DFT results

When HgSe (F-43m) is measured, the volume is 28.07 Å³/atom (diffraction). According to SevenNet-0 (machine-learned potential), wurtzite HgSe (No. 186) has a cell volume per atom of 30.9 Å³ per atom.
At the GGA-PBEsol level, Be2 Mg1 O5 Zn2 (No. 8) (+1.5% biaxial strain parallel to (001)) shows a cell volume per atom of 9.7 Å³ per atom.
According to PBE+D3(BJ), F6 Mg2 O1 Zn2 (No. 59) has an effective mass of electrons of 0.44 m_0.
At the GGA-PBE level, ScTiN2 (Pmmn) (on the lattice of ScInN2) shows a density of electronic states g(E) within roughly 0.2 eV on either side of the Fermi level of 0.402 states/eV per atom.
According to MACE-MPA-0 (machine-learned potential), Bi1 Sb1 Se3 (No. 71) has an E_form of -0.11 eV per atom.
At the GGA-PBEsol level, Ge1 Sc2 Se2 Te2 (No. 1) shows an E_form of -0.96 eV per atom.
At the revPBE level, Pd (Fm-3m) shows a density of electronic states g(E) within roughly 0.2 eV on either side of the Fermi level of 2.267 states/eV per atom and an average electron speed at the Fermi level of 2.689 10⁵ m/s.
At the GGA-PBE level, B4 Co1 Fe3 (No. 44) (+1% uniaxial deformation along [100]) shows a density of electronic states g(E) within roughly 0.2 eV on either side of the Fermi level of 0.559 states/eV per atom, an electron spin polarization in an energy window around EF of -55.11 %, a maximum atom-resolved spin moment of 1.641 Bohr magnetons, a total energy per atom referenced to zero strain of 0.746 meV/atom and an applied uniaxial stress (σ > 0 for tension) of 3.167 GPa.
At the B3PW91 level, CsBaI3 (Pm-3m) shows a computed band gap of 4.74 eV.
Experimentally, GeSb4Te7 (P-3m1) has a formation enthalpy of -0.11687 eV/atom (layered tetradymite-like, 298 K, silver-saturated, extrapolated from 455-505 K, EMF of galvanic cells). According to rev-vdW-DF2, hexagonal GeSb4Te7 (No. 164) has an E_form of -0.12 eV per atom.
According to rev-vdW-DF2, PbSnBr2I2 (Pm) (+2.4% biaxial strain in the (001) plane) has a cell parameter a of 7.874 angstrom, a lattice parameter b of 4.554 angstrom, a unit-cell parameter c of 32.64 angstrom, a volumetric mass density of 5.245 g/cm^3, a mean nearest-neighbour distance of 3.087 angstrom and a shortest Sn–neighbor distance in the first coordination shell of 2.935 angstrom.
According to r2SCAN+D3(BJ)-ATM, Mo4 S3 Se4 Te1 (No. 8) has a hole eff. mass (directional harmonic avg.) of 0.923 m_0.
At the GGA-PBEsol level, Fe1 Ni6 Pt1 (No. 123) shows a density of electronic states g(E) within roughly 0.2 eV on either side of the Fermi level of 1.252 states/eV per atom, an electron spin polarization in an energy window around EF of -62.44 % and a maximum atom-resolved spin moment of 2.796 Bohr magnetons.
At the PBE+D3(BJ) level, Mo1 S8 V1 W2 (No. 187) shows a volumetric mass density of 6.228 g/cm^3, a mean nearest-neighbour distance of 2.388 angstrom, a cell parameter a of 3.149 angstrom, a unit-cell parameter c of 23.94 angstrom and a mean distance d_avg of the 6 nearest atoms from the V site of 2.344 angstrom.
According to MACE-MPA-0 (machine-learned potential), B19 MoPt has an E_form of -0.33 eV per atom.
At the EAM (force field) level, Co1 Fe6 Pt1 (No. 38) shows a cell volume per atom of 11.5 Å³ per atom.
According to GGA-PBEsol, Ba3 O9 Ta1 Ti2 (No. 123) (-4.5% uniaxial deformation along [100]) (remark: doubtful) has a density of electronic states g(E) within roughly 0.4 eV on either side of the Fermi level of 0.191 states/eV per atom.
At the GGA-PBE level, Na2 O6 Pt1 (No. 148) (remark: doubtful) shows a unit-cell parameter c of 9.855 angstrom.
According to LDA, Ga1 In1 S2 (No. 160) has a computed min. direct gap of 0.697 eV.
According to SevenNet-l3i5 (machine-learned potential), Al1 As4 Ga1 In2 (No. 111) (+0.8% uniaxial deformation along [001]) has a cell volume per atom of 26.7 Å³ per atom.
At the GFN1-xTB (tight binding) level, As2 Ga3 P1 (No. 156) shows a cell volume per atom of 23.5 Å³ per atom.
According to r²SCAN, Hg1 Se2 Te2 Zn3 (No. 25) (+0.5% biaxial strain parallel to (001)) has a computed min. direct gap of 0.726 eV.
According to revPBE+D3(BJ), C1 Ge1 Si4 Sn2 (No. 8) (+1.5% biaxial strain parallel to (001)) has a density of electronic states g(E) within roughly 0.2 eV on either side of the Fermi level of 0.101 states/eV per atom.
According to GGA-PBE, Hf1 O8 Si2 Ti1 (No. 119) (-1.2% biaxial strain parallel to (001)) (remark: doubtful) has a total energy per atom referenced to zero strain of 3.717 meV/atom.
At the GGA-PBEsol level, B4 Fe1 Ni1 W4 (No. 12) (+1.5% biaxial strain parallel to (100)) shows a cell parameter a of 8.349 angstrom, a lattice parameter b of 3.213 angstrom, a unit-cell parameter c of 8.518 angstrom, a volumetric mass density of 14.32 g/cm^3, a mean nearest-neighbour distance of 2.098 angstrom and a shortest Ni–neighbor distance in the first coordination shell of 2.099 angstrom.
According to GGA-PBE, As1 In2 P1 (No. 115) (+2% uniaxial deformation along [001]) has a cell parameter a of 4.265 angstrom, a unit-cell parameter c of 6.198 angstrom, a volumetric mass density of 4.941 g/cm^3, a mean nearest-neighbour distance of 2.621 angstrom, a shortest P–neighbor distance in the first coordination shell of 2.606 angstrom and a longest P bond length in the first coordination shell of 2.606 angstrom.
At the GGA-PBE level, Al1 Ga3 In4 N8 (No. 6) (-2% biaxial strain parallel to (001)) shows an effective mass of electrons of 0.08 m_0.
According to GGA-PBEsol, Ge1 O8 Si1 Zn4 (No. 156) has an E_form of -1.76 eV per atom.
Experiment gives unstrained BP (zinc blende, F-43m) a band gap of 2.0 eV. At the B3LYP level, zinc-blende BP (+3% biaxial strain parallel to (001)) shows a computed band gap of 2.08 eV.
In the lab, MgSiN2 (Pna21) shows a smallest direct gap of 6.35 eV (film, optical transmittance). At the HSE06@PBE level, chalcopyrite MgSiN2 (No. 122) (+2% uniaxial deformation along [110]) shows a computed min. direct gap of 4.961 eV.
At the GGA-PBEsol level, Pb2SnGe (P-4m2) shows a density of electronic states g(E) within roughly 0.2 eV on either side of the Fermi level of 0.203 states/eV per atom, an average electron speed at the Fermi level of 6.899 10⁵ m/s, a G_Hill of 16.01 GPa, a VRH-averaged elastic modulus E of 42.10 GPa, a C11 of 62.36 GPa and a C12 of 20.67 GPa.
At the HSE level, a sheet of Fe1 Te1 shows a total magnetic moment per atom of 1.34 μ_B/atom.